First-principles data

DFT (PBEsol) predicts that NiCu4 (I4/mmm) has an electronic DOS in a window of about ±0.2 eV centered on the Fermi energy of 0.522 states/eV per atom.
BEEF-vdW predicts that L21 FeCo2Ga (at 4.5 GPa) has an atomic volume of 11.5 Å3/atom. As measured, FeCo2Ga (Fm-3m) at ambient pressure has a volume of 11.80 Å³/atom (diffraction).
HSE06 hybrid DFT predicts that Au4MnNiGe2S8 (Amm2, #38) has a net magnetic moment μ of 0.39 μB per atom.
vdW-DF-C09 gives LuZrSbO6 (P312, #149) an atomic volume of 13.1 Å3/atom.